Computed values

[PBE] ZnSiSb2 (No. 156), (11-20) face, film thickness 6.5 Å: surface energy = 0.27 J/m²
[vdW-DF-C09] ordered W0.75Mo0.25Se2 (No. 25), neutral W-site vacancy (site 2 of 3), simulation box of 24 atoms (remark: doubtful: the moment doesn't fit the electron count, so bands are partly filled on this k-mesh): net spin moment of the cell = 0.685 μB, largest spin moment on one atom = 0.079 μB
[MACE-MPA-0+D3(BJ) (machine-learned potential)] zincblende aluminum phosphide (No. 216), (110) face, film thickness 13.6 Å: surface energy = 1.12 J/m²
[BLYP] MnFe (No. 123) (remark: doubtful: it includes the strain energy of another functional's geometry): energy of formation = 0.14 eV per atom
[r²SCAN] HfTiV2O8 (No. 1): mean distance from Ti to its 7 nearest neighbours = 2.130 Å
[RPBE] C11b Cr2Al (I4/mmm): density of states within about 0.2 eV of the Fermi level = 0.850 states/eV per atom, mean Fermi velocity = 2.754 10⁵ m/s
[PBEsol] InAlAsSb (No. 160), (11-20) face, film thickness 8.7 Å (remark: doubtful: it includes the strain energy of another functional's geometry): surface energy = 0.44 J/m²
[PET-OMat-S+D3(BJ) (machine-learned potential)] MoSeTe (P3m1), sheet, 1 layer: cleavage energy = 0.58 J/m²
[rev-vdW-DF2] Mn2P2As3Cl3 (No. 157), atomically thin sheet, 1-layer: mean distance to the nearest neighbour = 2.398 Å, height between the outermost atoms = 4.171 Å, lattice constant a = 6.511 Å
[PBEsol+D3] willemite-II silicon nitride (No. 220), neutral N-site vacancy, simulation box of 28 atoms: net spin moment of the cell = 1 μB, largest spin moment on one atom = 0.201 μB
[PBEsol] ordered TaW0.5Mo0.5 (No. 71): energy of formation = -0.09 eV per atom
[PBEsol] Co2Pd (No. 139), (110) face, film thickness 7.4 Å: density of states within about 0.2 eV of the Fermi level = 1.085 states/eV per atom, spin polarisation near the Fermi level = -69.67 %, largest spin moment on one atom = 1.898 μB
[PBE] rocksalt cesium chloride, (001) face, film thickness 3.4 Å (remark: doubtful: it includes the strain energy of another functional's geometry): surface energy = 0.09 J/m²
[HSE06] ordered Sb2Te2.5Se0.5 (No. 8) (remark: doubtful: the gap is so narrow that the bands may be crossed or inverted): calculated smallest direct gap = 0.059 eV
[CHGNet 0.3.0 (machine-learned potential)] cupric oxide (CuO) (No. 131), (101) face, film thickness 5.0 Å: surface energy = 0.44 J/m²
[r²SCAN] InGa2PAs2 (P3m1), (11-20) surface, 10.3 Å film: electron affinity = 4.05 eV
[r2SCAN+D4] MgAg6Cl8 (No. 225), neutral interstitial Cl, 30 atoms per supercell, pure elements as reference (remark: doubtful: it includes the strain energy of another functional's geometry): defect formation energy = 1.13 eV
[PBE] epsilon-Cu3Sn (Pmmn), (100) surface, 6.4 Å film: density of states within about 0.2 eV of the Fermi level = 0.362 states/eV per atom
[PBEsol] MgV2O6 (C2/m), (110) surface, 9.8 Å film: surface energy = 0.58 J/m²
[PBE] Pb2SnGeCl8 (No. 6): mean distance from Ge to its 7 nearest neighbours = 3.043 Å
[r²SCAN] SnPtS4, atomically thin sheet: ionization potential = 6.44 eV
[PBE] Mg2Cd2Zn2SO5 (Cm): density = 4.728 g/cm³, mean distance to the nearest neighbour = 2.061 Å, lattice constant a = 18.42 Å, lattice constant b = 3.490 Å, lattice constant c = 5.642 Å, β of the conventional cell = 90.04 °
[LDA] Al2NP (P3m1), (11-20) surface, 3.5 Å film: calculated band gap = 2.68 eV
[PBE] InAuNiSn (P3m1), (11-20) surface, 8.4 Å film: density of states within about 0.2 eV of the Fermi level = 0.595 states/eV per atom
[PBE] Sn2Sb2Se5 (No. 8): energy of formation = -0.30 eV per atom [lab value: Sn2Sb2Se5 (phase not stated): formation enthalpy = -338.6 kJ/mol (298 K, EMF)]
[MACE-MPA-0 (machine-learned potential)] SrPbZrNbO6 (No. 10): elastic Debye temperature = 407.1 K
[HSE06@PBE] gallium arsenide (GaAs), (110) face, film thickness 8.2 Å: calculated band gap = 1.67 eV [lab value: bulk GaAs (zincblende, F-43m): band gap = 1.4 eV]
[RPBE] ordered Sn0.5Ge0.5O2 (No. 119), (100) face, film thickness 3.9 Å: ionization potential = 7.45 eV
[MACE-MPA-0 (machine-learned potential)] NaLiTi2O4 (No. 12): energy of formation = -2.65 eV per atom
[vdW-DF2] Mg2AgCuAs2 (No. 115), (001) face, film thickness 13.3 Å: work function = 3.46 eV
[mBJ] cadmium metastannate (CdSnO3) (No. 12), Cd-site Ga, sublattice concentration 1/6: calculated widest gap near the Fermi level = 2.159 eV, calculated gap between filled and empty levels = 0.000 eV [lab value: undoped CdSnO3 (Pnma): band gap = 3.0 eV (powder)]
[PBE] TiMoAl6 (P-1): lattice constant a = 3.803 Å, lattice constant b = 5.027 Å, lattice constant c = 7.400 Å, density = 4.103 g/cm³, mean distance to the nearest neighbour = 2.696 Å, mean distance from Ti to its 12 nearest neighbours = 2.800 Å